Calculated properties

Compound; Space group; System; Method; Remark; Result; measured
Co6NiTa2Si2; P3m1, trigonal; -; DFT (r2SCAN); -; mean atomic volume 11.9 Å³ per atom; -
Zr4N5; I4/m, tetragonal; -0.8% isotropic strain within the (001) plane; MS0; -; mean density of states in a window of roughly ±0.2 eV centred on EF 0.184 states/eV per atom; -
In3Ga2P2As3; R3m, rhombohedral; -; PET-OMat-S (machine-learned potential); -; lowest zone-center optical phonon frequency (negative if imaginary) 33.61 cm-1; -
MgSnF6; P4/mmm, tetragonal; P4/mmm chemical order, 33% hetero-pairs; DFT (r2SCAN); -; mean atomic volume 16.0 Å³ per atom; -
Mn5C2; C2/c, monoclinic; -; PBEsol+DMFT; -; calculated band gap 0.00 eV; -
TiHgS2; R-3m, rhombohedral; -; M11-L; -; calculated band gap 0.00 eV; -
Mg4LaIn3; P4/mmm, tetragonal; -; PET-OMat-S (machine-learned potential); -; bulk modulus 41 GPa; -
Ni2P2O7; C2/m; -; DFT (r2SCAN); -; mean atomic volume 10.4 Å³ per atom; Ni2P2O7 (P21/c): volume 10.71 Å³/atom (diffraction)
PtAg3; I4/mmm; -; DFT (PBEsol); -; E_f 0.02 eV/atom; -
AlGaNAs; Pmm2, orthorhombic; Pmm2 chemical order, 44% hetero-pairs; SCAN; doubtful: it includes the strain energy of another functional's geometry; E_f -0.45 eV/atom; -
Lu3SiN; Cmcm, orthorhombic; -; DFT (PBEsol); -; E_f -1.09 eV/atom; -
Hf2VS6; R-3, rhombohedral; +1.5% isotropic strain within the (0001) plane; HSE06+D3(BJ); -; largest local spin magnetic moment μ_spin 1.108 Bohr magnetons; -
CuGa4AlTe8; P-42m; -3% uniaxial strain along [001]; mBJ; -; calculated lowest direct bandgap 0.783 eV; -
RuSb4; C2221; -; DFT (r2SCAN); -; me* 0.34 m_e; -
Sr2MgPd4Sb3; P-4m2, tetragonal; +1.2% isotropic strain within the (100) plane; DFT-LDA; -; mean density of states in a window of roughly ±0.2 eV centred on EF 0.428 states/eV per atom; -
Al5PtCo2; I4/mmm; -; rev-vdW-DF2; -; mean atomic volume 13.3 Å³ per atom; -